With DFT-PBEsol, we obtain for TiWSe₄ (Cmmm, #65) a volume of 21.4 Å³ per atom.

Calculations on Co₂MnTa (P4/mmm, #123) (spins up-up-down) with DFT-PBEsol yield a volume of 11.9 Å³ per atom.

Calculations on ordered Ga₀.₈₇₅Al₀.₁₂₅N (Cm, #8) (at 8 GPa) with CHGNet 0.3.0 (machine-learned potential) yield a volume of 11.1 Å³ per atom.

With SOGGA, we obtain for Zn₈HgBeSe₆Te₄ (C2, #5) a volume of 24.2 Å³ per atom.

Calculations on C₄H₇BrClNS₂ (Cc, #9) with rVV10 yield a volume of 12.8 Å³ per atom.

With DFT-r2SCAN, we obtain for Cr₂La₂C₃ (C2/m, #12) a volume of 14.8 Å³ per atom.

With DFT-PBEsol, we obtain for nickeline (nickel monoarsenide) (-1.5% biaxial strain in the (10-10) plane) a volume of 13.7 Å³ per atom. Experiment gives unstrained NiAs (P63/mmc) a volume of 14.07 Å³/atom (diffraction).

With r2SCAN+rVV10, we obtain for CClF₃ (R-13) (Cmc2₁, #36) a volume of 15.2 Å³ per atom.

With DFT-r2SCAN, we obtain for AgKC₂N₂ (R3̄m, #166) (-1% uniaxial strain along [1-100]) a volume of 23.0 Å³ per atom. In experiments on unstrained AgKC2N2 (P-31c), the volume is 23.02 Å³/atom (diffraction).

Calculations on BN (F-43m) with revTPSS yield a volume of 5.9 Å³ per atom. In experiments on it, the volume is 5.91 Å³/atom (diffraction).

With HSE12s, we obtain for Al₂Ir (Fm3̄m, #225) a volume of 16.5 Å³ per atom.

With PET-OMat-S (machine-learned potential), we obtain for Pb₄Mg₄Te₃SSe₄ (P1, #1) a volume of 27.1 Å³ per atom.